Calculated properties

PBEsol predicts that a Lu_i^{0} center in Fr3LuF6 (I4/m, #87) (periodic cell with 30 atoms) has a largest displacement of a host atom of 1.304 Å.
mBEEF predicts that the LaAgAl4Ge2(10-10) surface (R-3m, #166) (6.1 Å thick layer) (remark: doubtful: it includes the strain energy of another functional's geometry) has a surface energy γ of 1.10 J/m^2.
r²SCAN gives V substituting for W (site 1 of 2) in W3Mo3Al2 (Pmm2) (1 in 12) an energy of substitution of -0.44 eV.
PBEsol gives BaSnS3 (Pnma, #62) a cell volume per atom of 23.9 Å³/atom.
r²SCAN+SOC gives Pd6AgBi (P4/mmm, #123) a DOS near EF (about ±0.4 eV) of 0.730 states/eV per atom.
LDA gives the Rb2CdF2Cl2(100) surface (I4/mmm, #139) (9.1 Å thick layer) a computed band-gap energy of 3.58 eV.
r²SCAN+D3(BJ)-ATM predicts that a Li_i^{0} center in V2WMoS8 (P-6m2, #187) (relative to the pure elements, supercell of 36 atoms) has a formation enthalpy of -2.01 eV.
HSE06 predicts that the BaZn2Bi2(100) surface (I4/mmm, #139) (10.0 Å thick layer) has a WF of 3.68 eV.
HSE06 predicts that a Ca_i^{0} center in Ca2TiO4 (Fddd, #70) (periodic cell with 28 atoms) has a computed width of the largest electronic gap close to EF of 3.716 eV and a computed energy of the lowest unoccupied state relative to the highest occupied state of 1.258 eV.
TASK gives the Ga2AlP2Sb(010) surface (Cm, #8) (4.0 Å thick layer) an EA of 3.14 eV.
rVV10 gives a freestanding sheet of Zr2Sn2S7Se (Pm, #6) (1L) a harmonic average of the effective mass of holes over crystal directions of 0.400 m_e.
PET-OMAD-S (machine-learned potential) gives Cs3InBr4 (I4/mmm, #139) a VRH shear modulus G of 5.57 GPa, a Young's modulus (Voigt–Reuss–Hill average) of 14.86 GPa, a C11 of 33.12 GPa, a C12 of 5.07 GPa, a C13 of 6.02 GPa and a C33 of 32.70 GPa.
PET-OMat-S (machine-learned potential) predicts that PtCu6 (R-3, #148) has a bulk modulus of 157 GPa.
HSE06 predicts that Sr2Cu4Ga3Sn (P-4m2) has a DOS near EF (about ±0.4 eV) of 0.363 states/eV per atom.
HSE06 predicts that an In_Si center in LaPdZn2Si (Imm2, #44) (20% In-doped) has a DOS near EF (about ±0.4 eV) of 0.392 states/eV per atom.
MS-B86bl predicts that Y2Pd3Ga4Al (P-4m2, #115) has a DOS near EF (about ±0.4 eV) of 0.481 states/eV per atom.
HSE03 gives the LaCoGe3(100) surface (I4mm, #107) (6.5 Å thick layer) a computed band-gap energy of 0.00 eV. Measurements on bulk LaCoGe3 (I4mm) find a band gap of 0 eV (a metal, no gap).
r²SCAN+rVV10 gives Au substituting for Fe (next to 8 Fe) in Fe3Si (Fm-3m) (1 in 24) a DOS near EF (about ±0.4 eV) of 0.729 states/eV per atom, a spin polarisation of the electronic states near the Fermi level of -43.72 %, a M_tot per cell of 50.75 μ_B and a highest spin magnetic moment among all atomic sites of 2.690 μ_B.
r²SCAN+rVV10 predicts that a V_O^{0} center (site 3 of 3) in double perovskite La2NiPtO6 (relative to the pure elements, supercell of 40 atoms) (remark: doubtful: it includes the strain energy of another functional's geometry) has a formation enthalpy of 3.27 eV.
HSE06 gives the ordered InAs0.5Sb0.5(110) surface (I-42d, #122) (11.2 Å thick layer) (remark: doubtful: it includes the strain energy of another functional's geometry) a surface energy γ of 0.47 J/m^2.
HSE06 gives the SrAg2Te2(001) surface (C2/c, #15) (10.1 Å thick layer) a surface energy γ of 0.15 J/m^2.
r²SCAN+rVV10 gives a Ru_Te center in paratellurite (TeO2) (sublattice concentration 1/8) (remark: doubtful: it includes the strain energy of another functional's geometry) an energy of substitution of 1.50 eV.
PBEsol predicts that the NiZnAl4(110) surface (I41/amd, #141) (6.1 Å thick layer) has a DOS near EF (about ±0.2 eV) of 0.457 states/eV per atom.
r²SCAN+D3(BJ)-ATM predicts that the Sc4IrCu2Zn(10-10) surface (R-3m, #166) (6.6 Å thick layer) has a WF of 3.43 eV.
r²SCAN gives a thin film exposing the (001) face of BaNiGe (≈8-Å-thick layer with the outermost Ge substituted by Si, indices in the ordered crystal's lattice basis) a WF of 4.05 eV.
HSE06 predicts that a thin film exposing the (101) face of Nb2Co (roughly 10 Å in thickness, outermost Co sites occupied by Ni) has a DOS near EF (about ±0.2 eV) of 0.849 states/eV per atom.
SG4 gives a Hf_Y center in YCu2Al3 (P6/mmm, #191) (sublattice concentration 1/6) a DOS near EF (about ±0.4 eV) of 0.296 states/eV per atom.
r²SCAN predicts that the Ag4Cu(110) surface (C2/c, #15) (8.7 Å thick layer) has a surface energy γ of 1.11 J/m^2.
MACE-MPA-0 (machine-learned potential) predicts that a Hf_Ta center in ordered Ta0.5Nb0.5W3 (P4/mmm, #123) (sublattice concentration 1/4) has an energy of substitution of 0.62 eV.
AM05 gives La substituting for Sc in Sc2AsS (R-3m) (1 in 14) (remark: doubtful: it includes the strain energy of another functional's geometry) an energy of substitution of 0.26 eV.
r²SCAN predicts that PbSe (P63/mmc, #194) has an E_form of -0.63 eV per atom. Measurements on PbSe (Fm-3m) find a formation enthalpy of -99.997 kJ/mol.
r²SCAN gives the CaTaIr(100) surface (P4/nmm, #129) (11.1 Å thick layer) a ⟨dNN⟩ of 2.735 Å, a slab thickness between the outermost nuclei of 8.906 Å and a shortest interatomic distance of 2.425 Å.